When the (010) surface of NiV2O6 (space group Amm2) (10.7 Å film) is calculated with mBEEF, the VBM depth below vacuum is 8.0 eV. When the (010) surface of Ag2HgSnS3Te (space group Cm) (12.3 Å film) is calculated with BEEF-vdW, the VBM depth below vacuum is 6.1 eV. When the (001) surface of PtPS (space group P213) (11.6 Å film) is calculated with sX-LDA (remark: doubtful: this k-mesh is coarse for a metal), the VBM depth below vacuum is 5.7 eV. We ran HSE06 hybrid DFT on the double perovskite Ca2AlTaO6 (010) surface (5.4 Å slab) and found that its VBM depth below vacuum is 6.0 eV. We ran DFT (PBEsol) on the (010) surface of Ga6PAs5 (space group Cm) (17.9 Å film) and found that its VBM depth below vacuum is 4.9 eV. When the SrAgBi (11-20) surface (space group P63mc, hexagonal) (4.9 Å slab) is calculated with HSE06 hybrid DFT, the VBM depth below vacuum is 3.7 eV. When the ordered Cd0.8Hg0.2S0.8Se0.2 (010) surface (space group Cm, monoclinic) (4.2 Å slab) is calculated with r2SCAN+rVV10, the VBM depth below vacuum is 6.0 eV. We ran optB86b-vdW on the Pb3SSeTe (100) surface (space group C2/m, monoclinic) (19.5 Å slab) and found that its VBM depth below vacuum is 4.6 eV. When a sheet of Hf4ZrS4Se6 (space group Cm) (1 layer) is calculated with HSE06+D3(BJ), the VBM depth below vacuum is 6.3 eV. We ran SOGGA on the (010) surface of SrAu2SnSe4 (space group I222) (19.7 Å film) and found that its VBM depth below vacuum is 5.3 eV. When a (010) slab of roterbärite (CuPdBiSe3) (11.9 Å slab) is calculated with DFT (PBEsol), the VBM depth below vacuum is 5.1 eV. When an atomically thin sheet of cobaltic chloride (CoCl3) is calculated with r2SCAN meta-GGA, the VBM depth below vacuum is 7.1 eV. We ran DFT-LDA on a sheet of ScSb5Se6Te3 (space group Cm) (2 layers) (remark: doubtful) and found that its VBM depth below vacuum is 4.2 eV. When a neutral vacancy on the Cd sublattice (VCd) in a sheet of cadmium dichloride (CdCl2) (36-site supercell) is calculated with r2SCAN meta-GGA, the VBM depth below vacuum is 8.3 eV. When the stannite Cu2CdSiTe4 (100) surface (space group I-42m, tetragonal) (15.2 Å slab) is calculated with DFT (PBEsol), the VBM depth below vacuum is 5.2 eV. When the MgAg2GeSe4 (100) surface (space group I-4, tetragonal) (8.9 Å slab) is calculated with HISS, the VBM depth below vacuum is 6.8 eV. We ran EV93 on an atomically thin sheet of stannous selenide (SnSe) (space group P21/m, monoclinic) (number of layers: 2) (remark: doubtful: the cells may differ in a second way, such as a distortion that only some of them made, so their differences needn't come from the stated change) and found that its VBM depth below vacuum is 4.0 eV. Measurements on SnSe (orthorhombic (GeS-type, Pnma)) find an ionisation energy of 4.92 eV ((100) face, XPS secondary cut-off). We ran HSE06 hybrid DFT on the (100) surface of MgPbSe2 (space group C2/m) (10.1 Å film) and found that its VBM depth below vacuum is 4.2 eV. When the AlBN2 (11-20) surface (space group R3m, rhombohedral) (7.1 Å slab) is calculated with vdW-DF-cx, the VBM depth below vacuum is 4.9 eV. When the ordered In0.5Ga0.5P0.75As0.25 (010) surface (space group Cm, monoclinic) (6.0 Å slab) is calculated with HSE06 hybrid DFT, the VBM depth below vacuum is 5.9 eV. We ran DFT (PBEsol) on the high-temperature barium metasilicate (001) surface (18.7 Å slab) and found that its VBM depth below vacuum is 5.1 eV. When a slab cut parallel to the (001) plane of CaCo4Sn6 (thickness ≈ 9 Å, indices referred to the ordered cell, Ge substituted for the outermost Sn) is calculated with DFT-LDA, the VBM depth below vacuum is 4.9 eV. We ran WC on the Si3Ge2Sn (100) surface (space group I-4m2, tetragonal) (H-passivated thin film, t = 4.0 Å) and found that its VBM depth below vacuum is 4.6 eV. We ran DFT-LDA on a (010) slab of bismuth sesquioxide (Bi2O3) (space group Pbcn, orthorhombic) (5.2 Å slab) and found that its VBM depth below vacuum is 5.3 eV. When a (101) slab of zinc orthosilicate (Zn2SiO4) (space group I-42m, tetragonal) (4.0 Å slab) is calculated with BEEF-vdW, the VBM depth below vacuum is 7.1 eV. We ran WC on the BaMgSnAs2 (100) surface (space group Cmc21, orthorhombic) (9.1 Å slab) and found that its VBM depth below vacuum is 2.9 eV. We ran r2SCAN+D3(BJ) on a sheet of Ga2TeS (space group P63mc) (1 layer) (remark: doubtful) and found that its VBM depth below vacuum is 5.0 eV. When the BaAu2SnS4 (010) surface (space group I222, orthorhombic) (3.8 Å slab) is calculated with HSE06 hybrid DFT, the VBM depth below vacuum is 6.4 eV. We ran r2SCAN meta-GGA on the RbKCaH4 (100) surface (space group I4mm, tetragonal) (8.8 Å slab) and found that its VBM depth below vacuum is 4.2 eV. We ran r2SCAN meta-GGA on the KCdBiCl6 (11-20) surface (space group P312, trigonal) (6.9 Å slab) and found that its VBM depth below vacuum is 7.6 eV. We ran TASK on the ordered Cd0.8Hg0.2S (010) surface (space group Imm2, orthorhombic) (10.3 Å slab) and found that its VBM depth below vacuum is 6.0 eV. When the ordered Mg0.5Hg0.5Te (110) surface (space group I-42d, tetragonal) (6.8 Å slab) is calculated with r2SCAN meta-GGA, the VBM depth below vacuum is 5.5 eV.